DFT results

* Sn2GeSTe2 (P3m1), at 4 GPa: GGA-PBEsol volume 25.0 Å³ per atom
* WTlOBr4 (C2/m): r²SCAN+rVV10 volume 25.9 Å³ per atom
* NbSiAs (P4/nmm), biaxially strained by -1% in the (110) plane: r²SCAN+rVV10 volume 15.8 Å³ per atom [experiment: unstrained NbSiAs (P4/nmm): volume 16.04 Å³/atom (diffraction)]
* BeO (P42/mnm), +1% biaxial strain in the (110) plane: Tersoff (force field) volume 8.1 Å³ per atom [experiment: unstrained BeO (P42/mnm): volume 6.97 Å³/atom (diffraction)]
* Ca4PCl5 (C2/m), -1% uniaxial strain parallel to [100]: r²SCAN volume 27.3 Å³ per atom
* PdGeTe (F-43m): HISS+SOC volume 21.9 Å³ per atom
* In3AlN3Sb (Cm): HSE12s+SOC volume 17.4 Å³ per atom
* pyrite-type zinc peroxide: r²SCAN volume 9.7 Å³ per atom
* InCu (Cmcm): TPSS volume 17.3 Å³ per atom
* Ba2Nb2O7 (C2/m): LDA volume 19.3 Å³ per atom
* SrPb5Te6 (C2/m), biaxially strained by +4.5% in the (010) plane: GGA-PBEsol volume 35.9 Å³ per atom
* SnGe5P6 (Cm), pressure: 1.5 GPa: r²SCAN+D3(BJ) volume 21.6 Å³ per atom
* RbAgS (P63/mmc): r²SCAN volume 27.0 Å³ per atom
* ordered AgI0.75Br0.25 (I-42m): GFN1-xTB (tight binding) volume 34.9 Å³ per atom
* ordered PbSnSe0.5S0.5Te (Pm): SOGGA11 volume 28.6 Å³ per atom
* RuPb2 (I4/mcm): r²SCAN volume 21.8 Å³ per atom
* titanium orthosilicate (Cmmm), pressure: 20 GPa: GGA-PBEsol volume 8.5 Å³ per atom
* TiSiC2 (P-4m2): PET-MAD-S 1.6 (machine-learned potential) volume 11.7 Å³ per atom
* PbMg4SeTe4 (I4/mmm): SCAN+rVV10 volume 26.6 Å³ per atom
* BaZn2GeSn (I4mm): LDA volume 22.2 Å³ per atom
* HfTiNbN3 (I4mm): OFR2 volume 10.6 Å³ per atom
* Y2ScRh3Ni3In3 (Imm2), biaxially strained by +1% in the (010) plane: PET-OMAD-S (machine-learned potential) volume 16.8 Å³ per atom
* LaCuSe2 (Pmma): GGA-PBEsol volume 26.3 Å³ per atom [experiment: LaCuSe2 (P21/c): volume 23.06 Å³/atom (diffraction)]
* ordered Sn0.5Ge0.5S0.5Se0.5 (R3m), pressure: 1 GPa: r²SCAN volume 23.8 Å³ per atom
* Sr2AgP (R-3m): rMS-RPBEl volume 34.9 Å³ per atom
* InAl2BN4 (P-42m), +2.4% uniaxial strain along [001]: r²SCAN volume 10.3 Å³ per atom
* Pd4PtAg4 (I4/mmm): HISS volume 16.0 Å³ per atom
* ordered Hg0.2Zn0.8S (I-4m2): r²SCAN volume 20.7 Å³ per atom
* ordered Ba0.5Sr0.5LaAu4 (Immm): r²SCAN volume 25.8 Å³ per atom
* 2H-tungsten diselenide: rVV10 volume 21.4 Å³ per atom [experiment: volume 20.15 Å³/atom (diffraction)]
* Heusler MgPd2In: r²SCAN-L volume 16.9 Å³ per atom
* ordered ScP0.5Sb0.5 (P4/mmm): GGA-PBEsol volume 21.4 Å³ per atom